First-principles data

## rhombohedral Li2Sr6SbAsO12 (space group R-3), -0.8% biaxial strain parallel to (11-20)
PBEsol results
cell volume per atom: 13.2 Å³/atom

## tetragonal AZTS (space group I-42m)
SevenNet-0 (machine-learned potential) results
cell volume per atom: 23.7 Å³/atom

## AgLi2CuS2 (space group P-6m2), at 8 GPa
LDA results
cell volume per atom: 13.4 Å³/atom

## monoclinic InGa5Sb6 (space group Cm)
PET-MAD-S 1.6 (machine-learned potential) results
cell volume per atom: 29.9 Å³/atom

## trigonal yttrium(III) fluoride (space group P-3m1), at 12 GPa
PBEsol results
cell volume per atom: 12.8 Å³/atom
lab value: YF3 (Pnma) at ambient pressure: volume = 11.96 Å³/atom (diffraction)

## akimotoite (magnesium metasilicate), -3% biaxial strain parallel to (0001)
rigid-ion Morse (force field) results
cell volume per atom: 8.8 Å³/atom
lab value: unstrained MgSiO3 (R-3): volume = 8.75 Å³/atom (diffraction)

## hexagonal NaPt3Al (space group P6/mmm)
PBE results
cell volume per atom: 17.6 Å³/atom

## rhombohedral Ru4Ge3Si (space group R3)
SevenNet-0+D3(BJ) (machine-learned potential) results
cell volume per atom: 13.7 Å³/atom